Task: estimate the optB86b-vdW result for KEuGeS4 (space group P21) (remark: without LO-TO splitting).
Answer: highest zone-center phonon 396 cm-1

Q: What does DFT-PBEsol give for rocksalt SrS (remark: without LO-TO splitting)?
A: The highest zone-center phonon is 184 cm-1.
When it is measured, the zone-centre TO phonon is 194 cm⁻¹ (NaCl type).

Q: What does PBEsol, harmonic, on the crystal relaxed again in that give for 2H-WSe2 (space group P63/mmc) (remark: without LO-TO splitting)?
A: The highest zone-center phonon is 306 cm-1.
In experiments on it, the highest zone-centre phonon is 310 cm⁻¹ (resonant Raman scattering).

Q: What does OFR2 give for C (space group Fd-3m) (remark: without LO-TO splitting)?
A: The highest zone-center phonon is 1298 cm-1.
Measurements on it find a highest zone-centre phonon of 1333 cm⁻¹ (diamond, single crystal, confocal micro-Raman).

Task: estimate the revPBE result for spinel ZnFe2O4 (remark: without LO-TO splitting).
Answer: highest zone-center phonon 582 cm-1
As measured, it has a highest zone-centre phonon of 647 cm⁻¹ (spinel, 300 K, Raman spectroscopy).

Q: What does BLYP give for cubic Ag2MoO4 (remark: without LO-TO splitting)?
A: The highest zone-center phonon is 816 cm-1.
When it is measured, the highest zone-centre phonon is 873 cm⁻¹ (powder, micro-Raman).

Task: estimate the r2SCAN+D3 result for 9R-BaRuO3 (space group R-3m) (remark: without LO-TO splitting).
Answer: highest zone-center phonon 643 cm-1
In experiments on BaRuO3 (R-3m), the highest zone-centre phonon is 625 cm⁻¹ (9-layer polytype, single crystal, 300 K, Raman scattering).

Task: estimate the PBE+D3 result for tetragonal Na3SbS4 (space group P-421c) (remark: without LO-TO splitting).
Answer: highest zone-center phonon 381 cm-1